Simulation summary

LDA predicts that Mo2STe3 [P3m1] (+1% biaxial strain in the (0001) plane) has an energy relative to the unstrained cell of 2.674 meV/atom and a mean in-plane stress, positive in tension of 1.851 GPa.
LDA gives ZrMnPd6 [P4/mmm] a net moment of 0.51 μB/atom.
rev-vdW-DF2 predicts that C5N4 [R3c] (under +4.5% shear between [1-100] and [11-20]) has an energy relative to the unstrained cell of 0.818 meV/atom and a shear stress of 0.405 GPa.
PBEsol predicts that K2Al2S3Te [C2] has an elastic Debye temperature of 225.4 K.
PBEsol predicts that wolframite NiWO4 ((010) in-plane biaxial strain of +2%, no out-of-plane cell relaxation) has a mean electron mass of 0.84 m_e.
LDA predicts that Cd3Hg2S4Se [I-4m2] has a volume of 24.5 Å³/atom.
r2SCAN predicts that NbAs2 [C2/m] (started as C2/m) has a volume of 18.2 Å³/atom. In the lab, it shows a volume of 18.01 Å³/atom (295 K, diffraction).
AM05 predicts that TiMoN2 [P63/mmc] has a density of states within about 0.2 eV of the Fermi level of 0.429 states/eV per atom.
HSE06 gives Ba4Ge2N4Br2ICl [P1] an energy of formation of -1.17 eV/atom.
PBEsol+D3(BJ) gives Ga4Se3S [Cm] (under +0.75% shear between [010] and [100]) a hole mass (harmonic mean over directions) of 0.292 m_e.
mBEEF predicts that Fe3Ni5 [P4/mmm] (at 9 GPa) has a theoretical band gap of 0.00 eV.
SevenNet-0 (machine-learned potential) predicts that Pb7S3Se3Te [R3m] (+2% biaxial strain in the (0001) plane) has a volume of 30.0 Å³/atom.
PET-OMat-S (machine-learned potential) predicts that LuCu5 [P6/mmm] has an elastic constant C44 of 40.67 GPa, a Poisson's ratio (Hill average) of 0.328, a longitudinal speed of sound in a polycrystal of 4.305 km/s, a transverse speed of sound in a polycrystal of 2.179 km/s and an elastic Debye temperature of 298.3 K.
HSE06+D3 predicts that Kr [P63/mmc] (at 8 GPa) has a volume of 29.0 Å³/atom.
MACE-MPA-0 (machine-learned potential) gives In3Al2P5 [R-3m] an energy of formation of -0.13 eV/atom.
PET-MAD-S 1.6 (machine-learned potential) gives wurtzite InSb a volume of 35.0 Å³/atom. As measured, InSb (F-43m) has a volume of 33.85 Å³/atom (diffraction).
PET-OMat-S (machine-learned potential) gives Zr3TaSn2 [P-3m1] an energy of formation of -0.34 eV/atom.
HSEsol predicts that La2Pt8NiPd [P6/mmm] (+2% biaxial strain in the (10-10) plane) has a density of states within about 0.4 eV of the Fermi level of 0.548 states/eV per atom.
r2SCAN predicts that Ag6Cu [R-3] has an energy of formation of 0.06 eV/atom.
LDA gives CoPt2 [Immm] (spins parallel) a net moment of 0.83 μB/atom.
PBEsol gives NbVO5 [P4/nmm] a volume of 13.2 Å³/atom.
PBEsol predicts that SnGe2SiSe8 [P-4] ((100) biaxial strain, ε = +1%) has a theoretical smallest direct gap of 1.446 eV.
LDA predicts that Ga6PSb5 [Pmmm] has a density of states within about 0.4 eV of the Fermi level of 0.485 states/eV per atom.
vdW-DF2 predicts that La2Y4Li5Cd [I4/mmm] (remark: doubtful: it includes the strain energy of another functional's geometry) has an energy of formation of 0.02 eV/atom.